When Nb2FeCoNi2GaAl (Pmm2, #25) is calculated with PBEsol, the theoretical electronic band gap is 0.0 eV.
When Ag12Al5Sn (P-62m, #189) is calculated with PBEsol, the theoretical electronic band gap is 0.0 eV.
When Ruddlesden-Popper Sr2TiO4 (I4/mmm) is calculated with LDA (remark: doubtful: it includes the strain energy of another functional's geometry), the formation energy per atom is -3.4 eV atom⁻¹. Experiment gives it a formation enthalpy of -2288 kJ/mol (298 K, Kubaschewski's thermochemical tables).
When RbPbCl3 (I4/mcm, #140) is calculated with MACE-MPA-0 (machine-learned potential), the V/N is 36 Å³ per atom.
When NaBa2O6Br (Fm-3m) (on the lattice of NaBa2O6I) is calculated with PBEsol (remark: doubtful), the mean electronic dielectric constant ε∞ is 4.030 and the static refractive index n(0) averaged over directions is 2.007.
When CoPt2Cu2Al (Fmm2, #42) is calculated with EV93, the total magnetic moment per atom is 0.2 μB/atom.
When FeBi2F8 (C2/m, #12) (+1% biaxial strain in the (001) plane) is calculated with r²SCAN0, the max. atomic spin moment ms is 3.631 μ_B.
We ran r²SCAN on Nb4MoIr3 (I4/mmm, #139) and found that its D_calc is 13.27 g/cc, its mean nearest-neighbour distance is 2.719 Å, its cell parameter a is 4.668 Å, its cell parameter along the c axis is 11.99 Å and its mean distance between the niobium site and the 8 closest atoms is 2.775 Å.
When Hf2NbS3Te3 (P3m1, #156) (-1% biaxial strain in the (0001) plane) is calculated with r²SCAN+D3(BJ), the cell parameter a is 3.644 Å, the cell parameter along the c axis is 19.23 Å, the D_calc is 6.976 g/cc, the mean nearest-neighbour distance is 2.658 Å, the shortest Nb–neighbor distance in the first coordination shell is 2.499 Å and the maximum first-shell Nb–neighbour separation r_max is 2.499 Å.
We ran TM on WPt5 (P4/mmm) and found that its formation energy per atom is -0.1 eV atom⁻¹.
When MgCd5S3Te3 (P3m1, #156) (on the lattice of MgHg5S3Te3) is calculated with r²SCAN, the bulk elastic modulus is 44 GPa.
When orthorhombic Bi2Se3 (Pnma, #62) (+0.75% biaxial strain in the (001) plane) is calculated with M06-HF, the theoretical electronic band gap is 5.9 eV. Experiment gives unstrained Bi2Se3 (tetradymite, R-3m) a band gap of 0.27 eV (298 K).
We ran M08-SO on Rb2AuRhF6 (Fm-3m) and found that its theoretical electronic band gap is 6.2 eV.
When C6H3I2NSe3 (P-1, #2) (-1.5% uniaxial strain along [010]) is calculated with HSE06+D3, the theoretical electronic band gap is 1.0 eV.
When SnCd3SeTe3 (Amm2, #38) (+3% shear strain between [100] and [010]) is calculated with HSE06, the theoretical lowest direct bandgap is 1.416 eV, the energy difference ΔE with respect to the unstrained lattice is 1.007 meV/atom and the shearing stress (τ) is 0.327 GPa.
When C17H15NO4 (P1, #1) (+2% biaxial strain in the (001) plane, other dimensions held) is calculated with LDA, the theoretical electronic band gap is 2.2 eV.
We ran PBEsol on ordered Mg0.25Hg0.75S (R3m, #160) (+2% uniaxial strain along [1-100]) and found that its energy difference ΔE with respect to the unstrained lattice is 1.409 meV/atom and its uniaxial stress (+ tensile, − compressive) is 0.959 GPa.
When Ni3Co3Ga2 (Pmmm, #47) (+3.6% biaxial strain in the (001) plane) is calculated with TASK, the total magnetic moment per atom is 0.7 μB/atom.
When CsScMnI6 (P312, #149) (+3% biaxial strain in the (0001) plane, other dimensions held) is calculated with MGGAC, the max. atomic spin moment ms is 4.542 μ_B.
We ran SevenNet-0 (machine-learned potential) on CaPdAg (Imma) and found that its formation energy per atom is -0.5 eV atom⁻¹.
When MnTiVTe4 (Cm, #8) is calculated with LDA (remark: not the ground state), the density of electronic states g(E) within roughly 0.2 eV on either side of the Fermi level is 0.944 states/eV per atom, the spin polarization near the Fermi level is 27.72 % and the max. atomic spin moment ms is 3.074 μ_B.
We ran PBEsol+DMFT on MnIrCoAl (P4/nmm, #129) (+2.4% uniaxial strain along [001], other dimensions held) and found that its maximum dynamically screened moment of a d shell in the paramagnetic state is 3.528 μ_B and its largest instantaneous d-electron local moment is 3.701 μ_B.
We ran r²SCAN on Ti3NbFe (C2/m, #12) (at 8 GPa) and found that its density of electronic states g(E) within roughly 0.2 eV on either side of the Fermi level is 0.908 states/eV per atom.
We ran PET-OMat-S (machine-learned potential) on TiWNi2Si4 (P2/m) (remark: without LO-TO splitting) and found that its maximum zone-center phonon frequency (no LO-TO splitting) is 423 1/cm.